Ru₂Ge [P6₃/mmc] was studied in PET-OMat-S (machine-learned potential), where its energy of formation equals 0.09 eV per atom. Ba2RuHgN [P4/mmm] was studied in LDA, where its energy of formation equals -0.55 eV per atom. Within PBEsol, SrAl2P2 [P63/mmc] is found to have an energy of formation of -0.72 eV per atom. V₂InO₆ [C2/m] was studied in optB88-vdW (remark: doubtful: it includes the strain energy of another functional's geometry), where its energy of formation equals -2.39 eV per atom. C₆H₃I₂NTe₃ [P-1] was studied in HSE06+D3(BJ) (remark: doubtful: it includes the strain energy of another functional's geometry), where its energy of formation equals 0.30 eV per atom. Within PBEsol, Pt₄Ni₃PdAu₄Ga₄ [I4mm] is found to have an energy of formation of -0.32 eV per atom. ZrVCu₂Pb₄ [P4mm] was studied in SOGGA, where its energy of formation equals 0.18 eV per atom. Within r2SCAN, Sr₂Os₄GeP₃ [Amm2] is found to have an energy of formation of -0.64 eV per atom. ordered Ba₀.₅Ca₀.₅AlBi₂ [Imma] was studied in PBEsol, where its energy of formation equals -0.37 eV per atom. Within r2SCAN, Fe₄Rh₅Zn [P4/mmm] is found to have an energy of formation of -0.30 eV per atom. Within PBEsol, MnIr₂Sn₄ [R-3m] (remark: not the ground state) is found to have an energy of formation of -0.07 eV per atom. FeNiSb [P-62m] was studied in TPSS (remark: not the ground state), where its energy of formation equals 0.11 eV per atom. Within PBEsol, BaSnBi₂ [Cmcm] is found to have an energy of formation of -0.48 eV per atom. Ru₄Ag₂CuNi₅ [Cm] (Cm ordering, 22% unlike pairs) was studied in r2SCAN, where its energy of formation equals 0.37 eV per atom. GeAsS₃ [C2/m] was studied in LDA, where its energy of formation equals -0.29 eV per atom. Within PET-OMat-S (machine-learned potential), InAlNSb [P2₁/m] is found to have an energy of formation of -0.25 eV per atom. Li₃AgF₆ [R3] was studied in PBEsol (remark: doubtful: a missing or small moment may come from starting with too little spin, or none), where its energy of formation equals -2.14 eV per atom. Within PBEsol, orthorhombic NaBF₄ is found to have an energy of formation of -2.96 eV per atom. As measured, it has a formation enthalpy of -1845 kJ/mol, or -3.187 eV/atom (298 K, Kubaschewski's thermochemical tables). Within PET-OMat-S (machine-learned potential), PbZn₂SeTe₂ [P3m1] is found to have an energy of formation of -0.40 eV per atom. TaTi3V6W2 [R-3m] (R-3m order with 50% unlike pairs) was studied in SevenNet-l3i5 (machine-learned potential), where its energy of formation equals -0.04 eV per atom. CuInSnTe₄ [I-4] was studied in LDA (remark: doubtful: it includes the strain energy of another functional's geometry), where its energy of formation equals -0.09 eV per atom. Within BLYP, AuCuIn₂Bi₄ [P3m1] (remark: doubtful: it includes the strain energy of another functional's geometry) is found to have an energy of formation of 0.11 eV per atom. Within SevenNet-0 (machine-learned potential), Zn₄AlGaO₇ [P6₃/mmc] is found to have an energy of formation of -1.79 eV per atom. MgAg₂SiTe₃S [P1] was studied in PBEsol, where its energy of formation equals -0.32 eV per atom.